Calculated properties

Compound	Space group	System	expt.	Method	Remark	Result
Cs2ZnSn3Se8	P2_12_12_1	-	-	r²SCAN	-	cohesive energy 3.16 eV atom⁻¹
K3NaSn3Se8	P4/nbm	-	-	B3LYP	-	theoretical smallest direct band-gap energy Eg,dir 2.65 eV
Hf5Sn3	P6_3/mcm	-	-	revPBE	-	formation enthalpy -0.35 eV atom⁻¹
green phase BaYb2CuO5	-	-	-	PBE	-	magnetic moment per atom 0.11 μB per atom
hexagonal Ce3Al	-	-	formation enthalpy = -108 kJ/mol (powder, 300 K, direct isoperibol calorimetry)	optB88-vdW	-	formation enthalpy -0.15 eV atom⁻¹
phosphorus pentaselenide	P2_1/c	-	-	B3LYP	it relaxed far from the starting structure	unit cell dimension a 9.764 angstrom; unit cell dimension b 37.449 angstrom; lattice parameter c 8.264 angstrom; β 131.23 degrees
Ag2Nb(S2)(P2S6)	Pnma	-	-	HSE06+D3	-	theoretical smallest direct band-gap energy Eg,dir 2.60 eV
Magnéli phase tetratitanium heptoxide	-	-	Ti4O7 (phase not stated): optical gap = 0.25 eV (low-temperature phase, approximate, optical absorption onset)	r²SCANh	-	theoretical energy band gap 0.92 eV
NaB15	Imma	-	-	HSE06	-	theoretical smallest direct band-gap energy Eg,dir 0.48 eV
alpha-Al2O3	R-3c	on the r2SCAN structure	band gap = 8.8 eV (α, direct)	CAM-B3LYP	-	theoretical smallest direct band-gap energy Eg,dir 11.58 eV
Rb3Ti3O(PO4)3(P2O7)	Pca21	-	a = 18.297, b = 6.304, c = 14.794 Å (orthorhombic, single crystal, 296.15 K, single-crystal XRD, on the paper's own axes)	BLYP	-	unit cell dimension a 18.790 angstrom; unit cell dimension b 6.418 angstrom; lattice parameter c 15.163 angstrom
TmZn	Pm-3m	-	C44 = 52.2 GPa (300 K)	revPBE+D3	-	C33 102 GPa; C44 55.9 GPa; C66 55.9 GPa
α-BiBO	-	-	-	r²SCAN+rVV10	-	isotropic shear modulus 38.0 GPa; polycrystalline Young's modulus E 92.8 GPa; orientation-averaged Poisson's ratio 0.221; C11 246 GPa; C12 66.6 GPa; C13 71.3 GPa
sulvanite Cu3VS4	-	-	-	LDA	the highest of several	zone-center LO phonon frequency 465 cm⁻¹
yttrium iron garnet (YIG)	-	-	a = 12.376 Å	rev-vdW-DF2	-	unit cell dimension a 12.331 angstrom
diindium tritelluride	Imm2	-	-	optB86b-vdW	-	unit cell dimension a 4.392 angstrom; unit cell dimension b 13.183 angstrom; lattice parameter c 6.219 angstrom
Cd4As2Br3	Pa-3	-	volume = 27.95 Å³/atom (150 K, diffraction)	HSE06+D3	-	average volume per atom 27.4 Å³ per atom
barium magnesium fluoride	Cmc2_1	-	bulk modulus = 60.65 GPa (orthorhombic, 293 K, adiabatic, Hill average of single-crystal constants, ultrasonic pulse)	BEEF-vdW, Reuss's bound, as under hydrostatic pressure	-	bulk modulus B0 53 GPa
matlockite-type lead bromofluoride	-	-	-	HSEsol	-	theoretical energy band gap 3.37 eV
LaAu	Pnma	-	a = 7.605 Å (single crystal, 295 K, single-crystal X-ray diffraction, on the paper's own axes)	vdW-DF2	-	unit cell dimension a 7.873 angstrom; unit cell dimension b 5.057 angstrom; lattice parameter c 6.170 angstrom
Rb2Zn3(SeO3)4	P2_1/c	-	-	r²SCAN	-	formation enthalpy -1.33 eV atom⁻¹
CsCl-type CsI	Pm-3m	-	static permittivity = 6.46 (CsCl structure, 200 K)	PBE+D3	-	low-frequency dielectric constant 7.5
beta-gallium(II) sulfide	-	-	volume = 21.57 Å³/atom (diffraction)	PBEsol	-	average volume per atom 22.1 Å³ per atom
TlHgCl3	Pnma	r2SCAN+rVV10 optimized structure	band gap = 2.74 eV (single crystal, 292 K, optical absorption edge)	DD-RSH-CAM with spin-orbit coupling	-	theoretical smallest direct band-gap energy Eg,dir 4.35 eV